Computed values

At the HSE06 level, the (100) face of orthorhombic CsH2I (space group Pmmn) (10.8 Å film) shows a spectral absorptance of the suspended film at a wavelength of 589 nm of 0.000 % and a spectral absorptance of the suspended film at a wavelength of 193 nm of 13.17 %.
At the PBEsol+DMFT level, the (100) face of orthorhombic YNiO3 (space group Pnma) (5.5 Å film) shows a maximum long-time d-shell magnetic moment in the paramagnetic phase of 0.965 Bohr magnetons and a largest instantaneous d-shell magnetic moment of 1.354 Bohr magnetons.
According to HSE06+D3(BJ), a neutral V_S center (site 4 of 7) in monoclinic TiMo3S7Se (space group Pm) (24-atom cell) has a DOS near E_F (about ±0.4 eV) of 0.090 states/eV per atom.
At the rev-vdW-DF2 level, an Y_Ca center (6-fold site) in tetragonal Ca3Cu2 (space group P4/mbm) (1 in 18) shows a DOS near E_F (about ±0.4 eV) of 0.699 states/eV per atom.
At the r2SCAN level, the (110) face of cubic LaYRhCu (space group F-43m) (9.9 Å film) shows a surface energy γ of 0.88 J/m^2.
At the PBEsol level, a neutral Pd-on-Ca antisite in Ca2Ir3PdGe4 (space group P-4m2) (30-atom cell, from the pure elements) shows an E_form of 2.30 eV.
At the vdW-DF level, the (100) face of orthorhombic NbRuAu (space group Cmcm) (9.2 Å film) shows a work function Φ of 3.84 eV.
According to SCAN, a neutral V_Ga center (site 3 of 3) in monoclinic InGaPAs (space group Pm) (24-atom cell, from the pure elements) (remark: doubtful: it includes the strain energy of another functional's geometry) has an E_form of 4.03 eV.
At the HISS level, hexagonal Sm2O3 (space group P-3m1) shows a largest atomic spin magnetic moment of 4.898 Bohr magnetons.
According to HISS, the (110) surface of PtNi4 (space group I4/m) (4.0 Å film) has a calculated E_gap of 0.00 eV.
As measured, Bi2OS2 (P4/nmm) has an optical gap of 0.99 eV (from a Tauc plot that assumes a direct transition, at an unstated temperature, by diffuse reflectance, on a powder). According to HSE06, a Pb_Bi center (3-fold site) in orthorhombic Bi2OS2 (space group Cmc2_1) (1 in 12) has a calculated largest spacing between adjacent energy levels near the Fermi level of 1.944 eV and a calculated HOMO-LUMO gap of 0.000 eV.
According to PBEsol, rhombohedral AgMnSe2 (space group R3m) (remark: not the ground state) has a DOS near E_F (about ±0.4 eV) of 0.544 states/eV per atom, an electron spin polarization in an energy window around E_F of 20.58 % and a largest atomic spin magnetic moment of 3.634 Bohr magnetons.
According to r2SCAN, B substituting for C (next to 3 Hf and 3 Zr) in Hf2Zr3C2N3 (space group R3m) (1 in 8) (remark: doubtful) has a substitutional energy of 1.30 eV.
According to r2SCAN, the (110) face of tetragonal Zr4MnRh3 (space group P4/mmm) (9.1 Å film) has a work function Φ of 4.00 eV.
According to PBEsol, rhombohedral NiGaF6 (space group R-3) has a DOS near E_F (about ±0.2 eV) of 0.484 states/eV per atom, an electron spin polarization in an energy window around E_F of 99.82 % and a largest atomic spin magnetic moment of 0.803 Bohr magnetons.
According to MN15-L, tetragonal Hf2Si (space group I4/mcm) has a DOS near E_F (about ±0.4 eV) of 0.405 states/eV per atom.